PBE0 run on beta-cristobalite SiO2 (No. 122) finished: calculated band-gap energy = 8.38 eV [measured: SiO2 (phase not stated): band gap = 9.0 eV (indirect)]
r²SCAN run on B2 ZnY, +1.5% strain applied along the [001] axis finished: calculated band-gap energy = 0.00 eV [measured: unstrained ZnY (Pm-3m): band gap = 0 eV (a metal, no gap)]
PBE run on B4 MgS finished: calculated band-gap energy = 3.48 eV
HSE06 run on BSb (No. 42) finished: calculated band-gap energy = 0.00 eV
LDA run on MgNaAs (No. 129), (001) in-plane biaxial strain of +2%, no out-of-plane cell relaxation finished: calculated band-gap energy = 0.95 eV
HSE06@PBE run on zinc-blende AlAs (F-43m), -1% uniaxial strain along [111] finished: calculated band-gap energy = 2.01 eV [measured: unstrained AlAs (F-43m): band gap = 2.16 eV (298 K)]
HSE06@PBE run on rock-salt MgSe (No. 225) finished: calculated band-gap energy = 2.73 eV [measured: MgSe (zinc blende, F-43m): band gap = 4.05 eV (300 K)]
HSE06@PBE run on tetragonal rutile SnO2, (001) biaxial strain, ε = +1.5% finished: calculated band-gap energy = 2.60 eV [measured: SnO2 (P42/mnm): band gap = 3.5 eV (n-type electrode)]
PBE+D3(BJ) run on Al2NP (No. 160), (0001) biaxial strain, ε = -1.6% finished: calculated band-gap energy = 0.00 eV
PBE run on rock-salt YS, +1% strain applied along the [110] axis finished: calculated band-gap energy = 0.00 eV [measured: unstrained YS (Fm-3m): band gap = 0 eV (a metal, no gap)]
HSE03 run on Al3PN2 (No. 156) finished: calculated band-gap energy = 0.00 eV
B3LYP run on ScLaO3 (No. 187), at a pressure of 6 GPa finished: calculated band-gap energy = 3.29 eV [measured: ScLaO3 (Pnma) at ambient pressure: band gap = 6.0 eV (onset of optical conductivity)]
r²SCAN run on hexagonal ReB2 (No. 194), -1% strain applied along the [0001] axis finished: calculated band-gap energy = 0.00 eV
WC run on hexagonal MoP, at a pressure of 2 GPa finished: calculated band-gap energy = 0.00 eV [measured: MoP (P-6m2) at ambient pressure: band gap = 0 eV (a metal, no gap)]
LDA run on pyrite-type PdSb2 finished: calculated band-gap energy = 0.00 eV [measured: band gap = 0 eV (a metal, no gap)]
mBJ run on 3C-SiC, -1% strain applied along the [001] axis finished: calculated band-gap energy = 2.20 eV [measured: unstrained SiC (β (cubic, diamond-type), F-43m): band gap = 2.2 eV]
HSE06 run on Zn2CdS2Te (No. 156) finished: calculated band-gap energy = 1.24 eV
HSE03 run on perovskite MgKF3 finished: calculated band-gap energy = 9.26 eV
HSE06@PBE run on Mg2BaAs2 (No. 12) finished: calculated band-gap energy = 1.68 eV
PBE0@PBE run on GaBP2 (No. 160), (0001) in-plane biaxial strain of +3%, no out-of-plane cell relaxation finished: calculated band-gap energy = 2.04 eV
PBE0@PBE run on NaPCO (R3m) finished: calculated band-gap energy = 4.27 eV
mBJ run on β-SrCN2, (0001) biaxial strain, ε = +1.6% finished: calculated band-gap energy = 5.59 eV
r²SCAN run on MgO finished: calculated band-gap energy = 5.73 eV [measured: band gap = 7.7 eV (rock salt)]
r²SCAN run on LiNbO2 (P63/mmc), at 16 GPa finished: calculated band-gap energy = 1.89 eV
PBEsol run on AlN, uniaxial ε_[11-20] = +3%, ε_⊥ = 0 finished: calculated band-gap energy = 3.74 eV [measured: unstrained AlN (wurtzite, P63mc): band gap = 6.2 eV (298 K)]
r²SCAN run on cubic Laves phase Pt2Y finished: calculated band-gap energy = 0.00 eV [measured: band gap = 0 eV (C15, a metal, no gap)]
PBE run on Cu, +1% strain applied along the [111] axis finished: calculated band-gap energy = 0.00 eV [measured: unstrained Cu (Fm-3m): band gap = 0 eV (a metal, no gap)]
GW (G0W0 from PBE) run on B2SbP (P-4m2) finished: calculated band-gap energy = 1.13 eV
WC run on LaPt2 (Fd-3m), on the lattice of YPt2 finished: calculated band-gap energy = 0.00 eV [measured: unstrained LaPt2 (Fd-3m): band gap = 0 eV (a metal, no gap)]
LDA run on ZnBeS2 (No. 186) finished: calculated band-gap energy = 2.65 eV
WC run on ordered Sn0.25Si0.75 (No. 160) (remark: doubtful: the gap is so narrow that the bands may be crossed or inverted) finished: calculated band-gap energy = 0.09 eV
LDA run on cubic BaF2 finished: calculated band-gap energy = 6.57 eV [measured: band gap = 10.6 eV]